First-principles data

Formula	Symmetry	System	Theory	Remark	Result	measured
monoclinic Mo1 S5 Se1 W2	#8	2D sheet, 1-layer-thick film	PBE+D3(BJ)	-	cleavage energy 0.5 J/m²	-
trigonal Mg2 O3 Zn1	#164	neutral O vacancy (VO) (next to 3 Mg and 3 Zn), 24-atom supercell under +1.2% (0001) biaxial strain ({111} of the parent cubic lattice)	LDA	-	mean outward shift of the defect site's first shell of neighbours -0.040 Å; largest shift of a host atom 0.142 Å	-
rhombohedral Bi2 Fe1 La1 O6	#146	-	WC	-	largest spin moment on one atom 3.687 μB	-
monoclinic Se6 Sn2 Ti1	#12	-	LDA	doubtful: it includes the strain energy of another functional's geometry	formation energy -0.6 eV per atom	-
zinc-blende TiC	F-43m	neutral H interstitial, 32-atom cell, Ti-rich	LDA	-	formation energy -0.5 eV	-
epsilon-FeSi	-	-	r2SCAN	-	volume 11 Å³ per atom	-
GeSc2SeTe3	Imm2	(010) surface, 8.8 Å film	PET-OMat-S (machine-learned potential)	-	surface energy 0.3 J/m²	-
rutile HfO2	P42/mnm	(001) surface, 19.4 Å film	r2SCAN	-	surface energy 2.1 J/m²	-
tetragonal ordered PbS0.2Se0.8(110)	#139	6.1 Å slab	PW91	-	electron affinity 3.1 eV	-
Li2Si	R-3m	neutral Li vacancy (13-fold site), 24-atom cell, Si-rich	PBEsol	-	formation energy 0.9 eV	-
cubic C4 Si1 Ti3	#215	-	PBEsol	-	birefringence (extraordinary less ordinary index) 0.000	-
monoclinic Al4 Ge1 O8	#12	neutral Al vacancy (VAl) (4-fold site), 26-atom supercell	LDA	-	net spin moment of the cell 3 μB; largest spin moment on one atom 0.564 μB	-
Ge1 Se5 Sn2 Te1	-	2D sheet	r2SCAN	-	mean distance to the nearest neighbour 2.664 Å; height between the outermost atoms 3.443 Å; lattice constant a 3.790 Å; lattice constant b 19.82 Å; mean distance from Se to its 3 nearest neighbours 2.677 Å; mean distance from Te to its 3 nearest neighbours 2.875 Å	-
delta-TiH2	-	Hf on the Ti site (HfTi), 1/16 substitution	r2SCAN	-	lattice constant a 4.430 Å; mean distance from the doped site to its 8 nearest neighbours 1.986 Å; change in volume per atom 1.408 %	-
rhombohedral BiAlO3	-	Ti on the Al site (TiAl), 1/8 substitution	PBEsol	-	lattice constant a 5.401 Å; lattice constant c 13.26 Å; mean distance from the doped site to its 6 nearest neighbours 1.991 Å; change in volume per atom 1.500 %	-
monoclinic Lu1 O8 Sc1 Ta2	#3	Ir on the Ta site (IrTa) (site 1 of 2), 1/4 substitution	r2SCAN	-	net spin moment of the cell 2 μB; largest spin moment on one atom 1.148 μB	-
Te	P3121	(0001) surface, 6.0 Å film	PBE	-	electron affinity 5.4 eV	Te (P3121): electron affinity 4.6 eV
W2C	P-31m	P substituting for C (site 1 of 2), 1 in 9	PBEsol	doubtful: it includes the strain energy of another functional's geometry	substitution energy 2.8 eV	-
cubic F1 K1(001)	#225	16.3 Å slab	PBE	-	electron affinity 0.8 eV	-
rhombohedral ordered Ge0.7Si0.3	#160	neutral Ge-on-Si antisite defect (GeSi) (site 3 of 3), 40-site supercell, μ_Ge at the Ge-rich limit	PET-OMat-S (machine-learned potential)	-	formation energy 0.0 eV	-
In2GaAlAs4	P-42m	neutral In vacancy, 32-atom cell, from the pure elements	PET-OMat-S (machine-learned potential)	-	formation energy 3.0 eV	-
hexagonal C1 In1 Nb1 Ti1(11-20)	#187	7.9 Å slab	r2SCAN	-	work function 3.6 eV	-
orthorhombic O4 Ru1 V1	#65	-	PBEsol	-	density of states within about 0.2 eV of the Fermi level 0.574 states/eV per atom	-
tetragonal ordered Ge0.5Si0.5O2(100)	#113	8.6 Å slab	SCAN	-	ionization potential 8.9 eV	-
L10 NiCu(110)	-	3.4 Å slab	r2SCAN	doubtful	density of states within about 0.2 eV of the Fermi level 1.657 states/eV per atom	-
8H-SiC	#186	Al on the Si site (AlSi) (site 1 of 4), Al doping level: 12.5%	PBE+D3	doubtful	net spin moment of the cell 0.109 μB; largest spin moment on one atom 0.055 μB	-
tetragonal Fe1 Mn1 Ni1 Pt1	#99	neutral Pt vacancy (VPt), 32-atom supercell	r2SCAN	-	density of states within about 0.4 eV of the Fermi level 0.589 states/eV per atom; spin polarisation near the Fermi level -46.60 %; net spin moment of the cell 63.28 μB; largest spin moment on one atom 3.719 μB	-
monoclinic Mo1 Re1 Se4	#8	-	r2SCAN	-	density of states within about 0.2 eV of the Fermi level 0.400 states/eV per atom	-
ζ′-Au5Sn	-	-	r2SCAN	-	lattice constant a 5.107 Å; lattice constant c 14.67 Å	a = 5.092, c = 14.333 Å (diffraction)
cubic Au(111)	#225	7.1 Å slab	r2SCAN+D3(BJ)	doubtful: it includes the strain energy of another functional's geometry	surface energy 1.2 J/m²	Au (Fm-3m): mean surface energy 1.35 J/m²
orthorhombic B2 In1 N3	#36	-	PBEsol	-	density 6.071 g/cm³; mean distance to the nearest neighbour 1.685 Å; lattice constant a 8.689 Å; lattice constant b 4.955 Å; lattice constant c 4.535 Å; mean distance from In to its 4 nearest neighbours 2.141 Å	-
rhombohedral ordered Sc0.8In0.2N	#166	neutral In-on-Sc antisite defect (InSc) (site 2 of 2), 30-atom host supercell, chemical potentials taken from the elemental phases	r2SCAN	-	formation energy 4.6 eV	-